DFT results

Task: estimate the PET-OMat-S (machine-learned potential) result for LaScAl2O6 in P-3m1 (+1% uniaxial strain along [11-20]).
Answer: volume 12.2 Å³ per atom

Q: What does r2SCAN+rVV10 give for PbSe in I-43m?
A: The volume is 54.7 Å³ per atom.
Measurements on PbSe (Fm-3m) find a volume of 28.67 Å³/atom (298 K, diffraction).

Task: estimate the vdW-DF-cx result for antifluorite Mg2C (under uniaxial strain of -1% in the [111] direction).
Answer: theoretical E_gap 0.66 eV

Q: What does DFT-LDA give for CuIrO4 in Cmmm?
A: The net magnetization is 0.07 μ_B/atom.

Q: What does HSE06+D3(BJ) give for C4H12CuN2O6 in C2/c?
A: The net magnetization is 0.04 μ_B/atom.

Task: estimate the MEAM (force field) result for CoFe3 in Immm.
Answer: volume 11.6 Å³ per atom

Task: estimate the HSE result for Cu8AgAu in P2/m.
Answer: bulk modulus B 122 GPa

Task: estimate the DFT-LDA result for Ni3CoSi4 in Pmc2_1 (-4.5% biaxial (001) strain at constant perpendicular cell length).
Answer: density of states within about 0.4 eV of the Fermi energy 0.258 states/eV per atom